Calculations on tetragonal In2Ga2AlSb5 (space group #119) with HSE06 yield a calculated Eg of 0.72 eV.
With OFR2, we obtain for orthorhombic Ca2BN2F (space group #62) a calculated Eg of 2.97 eV.
With r2SCAN+rVV10, we obtain for the (110) surface of Pd2Ni (space group Immm) (10.8 Å film) a calculated Eg of 0.00 eV.
With MS-PBEl, we obtain for trigonal SrBeSbH (space group #156) a calculated Eg of 1.59 eV.
With HISS, we obtain for the (100) surface of D022 MoNi3 (space group I4/mmm) (3.5 Å film) a calculated Eg of 0.00 eV.
With HSE06, we obtain for the (110) surface of tetragonal Zr5TiZn4 (space group #123) (9.2 Å film) a calculated Eg of 0.00 eV.
Calculations on the (100) surface of tetragonal In4GaP5 (space group #82) (18.3 Å film) with r2SCAN+D3(BJ)-ATM yield a calculated Eg of 1.34 eV. Experiment gives bulk Ga0.2In0.8P (alloy, F-43m) a band gap of 1.54 eV (single crystal, 300 K, direct, absorption).
With r2SCAN, we obtain for the (100) surface of orthorhombic Nb2WTiO8 (space group #65) (10.2 Å film) a calculated Eg of 0.00 eV.
Calculations on monoclinic ZrTaW2C4 (space group #11) with HSE12s yield a calculated Eg of 0.00 eV.
Calculations on a slab cut parallel to the (11-20) plane of Zr4GeC2As (about 8 Å thick, with Ti for the outermost Zr) with HSE06 yield a calculated Eg of 0.00 eV.
Calculations on hexagonal CoIn8 (space group #189) with HSE06 yield a calculated Eg of 0.00 eV.
With rVV10, we obtain for orthorhombic Pd2S3 (space group #59) (remark: doubtful: the gap is so narrow that the bands may be crossed or inverted) a calculated Eg of 0.05 eV.
Calculations on the (110) surface of cubic NaBaHgBi (space group #216) (5.7 Å film) with HISS+SOC yield a calculated Eg of 0.92 eV.
With LDA, we obtain for orthorhombic In2AlAs3 (space group #44) (remark: doubtful: the gap is so narrow that the bands may be crossed or inverted) a calculated Eg of 0.12 eV.
With HSE06, we obtain for the (100) surface of tetragonal LaMnFeSi2 (space group #119) (4.0 Å film) a calculated Eg of 0.00 eV.
Calculations on the (100) surface of TaFePt2 (space group I4/mmm) (7.7 Å film) with PBEsol+DMFT yield a calculated Eg of 0.00 eV.
Calculations on the (11-20) surface of trigonal Mg2HgZnS4 (space group #156) (8.0 Å film) with HSEsol yield a calculated Eg of 3.01 eV.
With r2SCAN, we obtain for triclinic Zr3S2Te2Se2 (space group #1) a calculated Eg of 0.33 eV.
With HSE06, we obtain for NaLiMg4In2Se8 (space group Pm) a calculated Eg of 2.06 eV.
With HISS+SOC, we obtain for the (010) surface of double perovskite MgLa2ZrO6 (5.8 Å film) a calculated Eg of 5.00 eV.
With HSE06, we obtain for orthorhombic La6In2GaGe (space group #22) a calculated Eg of 0.00 eV.
Calculations on the (100) surface of tetragonal Ca2CuO2Cl2 (calcium copper oxychloride) (space group #139) (7.6 Å film) with HSEsol yield a calculated Eg of 0.00 eV. Measurements on bulk Ca2CuO2Cl2 (I4/mmm) find a band gap of 2.0 eV (single crystal, 77 K, scanning tunnelling spectroscopy).
With MVS, we obtain for orthorhombic Sc6IrAg5 (space group #65) a calculated Eg of 0.00 eV.
With HSE06, we obtain for rhombohedral LaAl3S6 (space group #146) a calculated Eg of 2.94 eV.
With HSE06, we obtain for the (10-10) surface of rhombohedral LaPdAg2In4 (space group #166) (4.0 Å film) a calculated Eg of 0.00 eV.
Calculations on tetragonal BaZnS2 (space group #84) with HSE06 yield a calculated Eg of 3.42 eV.
Calculations on SrAgVTe3 (space group P21/m) with mBEEF yield a calculated Eg of 0.00 eV.
With HSEsol, we obtain for the (110) surface of tetragonal La4AgIn (space group #123) (8.3 Å film) a calculated Eg of 0.00 eV.
With HSE06, we obtain for the (010) surface of orthorhombic Ag3TeSe4 (space group #31) (14.5 Å film) a calculated Eg of 0.00 eV.
With GW (G0W0@r2SCAN), we obtain for Cd4TeS2Se (space group Cm) a calculated Eg of 1.44 eV.
With GW (G0W0@r2SCAN), we obtain for the (11-20) surface of rhombohedral RbLaSe2 (space group #166) (4.4 Å film) a calculated Eg of 5.24 eV.
With HSE06, we obtain for a (110) film of Fe4IrAl5 (about 8 Å thick, with In for the outermost Al) a calculated Eg of 0.00 eV.